DFT results

| Crystal | Symmetry | System | Method | Remark | Volume [Å³/atom] | experimental value |
|---|---|---|---|---|---|---|
| WGe2 | I4/mmm | - | PET-OMat-S (machine-learned potential) | - | 15 | - |
| MgSc₂GeO₆ | P-3m1, trigonal | -0.8% isotropic strain within the (0001) plane | GAM | - | 13 | - |
| LaNi₃Cu₂ | P6/mmm, hexagonal | - | r2SCAN+rVV10 | - | 14 | - |
| SnCd₄S₂Te₃ | R3m, rhombohedral | - | PBEsol+D3(BJ) | - | 31 | - |
| NbW | Fd-3m, cubic | uniaxial strain ∥ [001]: -3% | HSE06 | - | 16 | - |
| ordered Mg₀.₅Zn₀.₅O | P4/mmm, tetragonal | uniaxial strain ∥ [110]: -0.5% | PBEsol | - | 10 | - |
| stannic sulfide | Fd-3m, cubic | - | LDA | - | 22 | - |
| Ag2ZnSiS2Se2 | Fmm2 | - | MACE-MPA-0 (machine-learned potential) | - | 23 | - |
| Ga5P2As2Sb | R3m | - | HSE06 | - | 23 | - |
| ordered Al₀.₂₅Ga₀.₇₅As₀.₂₅Sb₀.₇₅ | Pmm2, orthorhombic | - | PET-OMAD-S (machine-learned potential) | - | 27 | - |
| Mg4GeSe5 | I4/m | - | r2SCAN | - | 21 | - |
| Ag4SnSb | C2/m | - | HSE06 | - | 21 | - |
| titanium disulphide | I4₁/amd, tetragonal | - | r2SCAN+D3(BJ)-ATM | - | 20 | TiS2 (C2/m): volume = 39.12 Å³/atom (diffraction) |
| FeB-type manganese monoboride | - | - | r2SCAN | - | 8 | volume = 8.58 Å³/atom (diffraction) |
| Mg₄MnSe₂Te₃ | Imm2, orthorhombic | - | r2SCAN | not the ground state | 30 | - |
| MgAl₂Se₄ | I-42m, tetragonal | - | PBEsol | - | 25 | - |
| silicon(IV) selenide | I-42d, tetragonal | - | WC | - | 25 | SiSe2 (Ibam): volume = 28.28 Å³/atom (diffraction) |
| Ca2IrH5 | I4mm | - | PBEsol | - | 11 | - |
| La₂RuCuC | P4/mmm, tetragonal | - | N12 | - | 21 | - |
| In₂GaAsPSb | Cm, monoclinic | - | HSE06 | - | 28 | - |
| ordered Hf₀.₅Zr₁.₅Zn | P4mm, tetragonal | - | PET-OMat-S (machine-learned potential) | - | 20 | - |
| Co₃Pt₆Cu₂Ni | C2/m, monoclinic | - | PBEsol | - | 13 | - |
| K₂NaP | F-43m, cubic | - | WC | - | 27 | - |
| ThSe₂Cl₂ | C2/m, monoclinic | +1.5% isotropic strain within the (001) plane | MACE-MPA-0+D3(BJ) (machine-learned potential) | - | 29 | - |